Bi, (0001)-oriented film, about 8 Å thick, with In for the outermost Bi | GGA-PBEsol | E<sub>vac</sub> − E<sub>F</sub> 3.9 eV
CoNiSi<sub>4</sub>(101) surface in P4/mmm, #123, 6.2 Å film | revPBE | E<sub>vac</sub> − E<sub>F</sub> 4.9 eV
CGeSi<sub>4</sub> in Cm, #8 | PET-MAD-S 1.6 (machine-learned potential) | wavenumber of the lowest-lying optical phonon at the Brillouin zone centre (negative if imaginary) 137.6 cm-1
Si2GeSn in P3m1, neutral Sn-on-Ge antisite, 36-atom cell, from the pure elements | r²SCAN | defect formation enthalpy ΔH<sub>f</sub> 0.1 eV
GeSi<sub>5</sub> in I-4m2, #119 | GGA-PBEsol | cell parameter a 3.872 Å | c-axis length 16.37 Å | density ρ 2.883 g/cc | average nearest-neighbor distance 2.362 Å | shortest distance between non-H atoms 2.356 Å
PtSe<sub>8</sub>Ta<sub>2</sub>Zr in C2, #5 | r²SCAN (remark: doubtful: it includes the strain energy of another functional's geometry) | E<sub>f</sub> -0.8 eV per atom
SnPbS2 in P4/mmm, (110) surface, 8.7 Å film | GGA-PBEsol | E<sub>vac</sub> − E<sub>CBM</sub> 3.6 eV
delta-Ga<sub>2</sub>O<sub>3</sub>, fluorine substituting for oxygen, 1 in 24 | SevenNet-l3i5 (machine-learned potential) | substitution energy E<sub>sub</sub> 0.2 eV
monoclinic CuF<sub>2</sub>(001) surface, 9.4 Å film | GGA-PBE | γ<sub>surf</sub> 0.5 J/m^2
InGaAlAs3 in P3m1, (11-20) surface, 6.1 Å film | HSE06@PBE | E<sub>vac</sub> − E<sub>VBM</sub> 5.5 eV
CoTi(110) surface in Pm-3m, #221, 8.3 Å film | GGA-PBEsol (remark: doubtful) | total magnetic moment per atom 0.0 μ_B/atom
MgS<sub>2</sub>Sn(110) surface in P4/mmm, #123, 8.4 Å film | GGA-PBE | γ<sub>surf</sub> 0.2 J/m^2
Ge4SSe3, sheet | GGA-PBEsol | E<sub>vac</sub> − E<sub>CBM</sub> 3.4 eV
full-Heusler AlMnNi<sub>2</sub>(110) surface, 6.1 Å film | GGA-PBEsol | γ<sub>surf</sub> 2.0 J/m^2
Cd<sub>2</sub>HgSeTe<sub>2</sub> in P3m1, #156, bromine substituting for selenium, 1 in 4 | LAK (remark: doubtful: it includes the strain energy of another functional's geometry) | substitution energy E<sub>sub</sub> 0.2 eV
Al<sub>2</sub>GaN<sub>3</sub>(11-20) surface in P3m1, #156, 7.8 Å film | HSE06@PBE | computed direct band gap 3.343 eV; vs measured: Al2GaN3 (alloy, P63mc): band gap = 4.87 eV (film, optical transmittance and reflectance)